Simulation summary

Crystal	Symmetry	System	Theory	Remark	Result	experimental value
CdSrOTe	Cmcm	-	SevenNet-l3i5 (machine-learned potential)	without LO-TO splitting	top zone-centre optical mode 510 cm⁻¹	-
rock salt germanium carbide	-	(001)-plane biaxial strain: +1.5%	LAK	-	calculated band gap 0.00 eV	-
4H-carborundum	P63mc	(0001)-plane biaxial strain: +3%	DFT (PBE)	-	energy difference ΔE with respect to the unstrained lattice 31.78 meV/atom; ⟨σ_∥⟩ (tension positive) 15.30 GPa	-
SnSiO4	Cmmm	-1.5% biaxial strain in the (010) plane	GW (G0W0 from LDA)	-	calculated lowest direct bandgap 4.759 eV	-
MoTa2HfC4	R3m	+3% axial strain in the [1-100] direction	WC	-	near-Fermi-level density of states (DOS, window half-width ≈ 0.2 eV) 0.337 states/eV per atom	-
Ge2Ga2Te5	P-3m1	ε_biax = +2% in the (0001) plane, all other strains zero	rev-vdW-DF2	-	calculated band gap 0.00 eV	-
TaKS3	R3m	-	PBE0	-	calculated lowest direct bandgap 3.177 eV	-
boron nitride	P-6m2	(0001)-plane biaxial strain: +3%	DFT-LDA	doubtful: the k-points may have missed a band edge, or a crossing of bands	conduction-band effective mass 0.77 m_0	-
HfCaO2S	P4/mmm	-	GW (G0W0 from PBEsol)	-	calculated lowest direct bandgap 4.179 eV	-
low cristobalite (silicon dioxide)	-	3 GPa	r2SCAN+rVV10	-	calculated lowest direct bandgap 6.604 eV	SiO2 (P42/mnm) at ambient pressure: optical gap = 8.75 eV (single crystal, 290 K, optical absorption threshold)
GeBi2Sb2S7	P-3m1	-	DFT-LDA	-	hole effective mass (harmonic mean over directions) 0.386 m_0	-
CsRbLi4Cl6	C2/m	-	DFT (PBE)	-	mean radius of the first coordination shell around the chlorine site 2.538 Å	-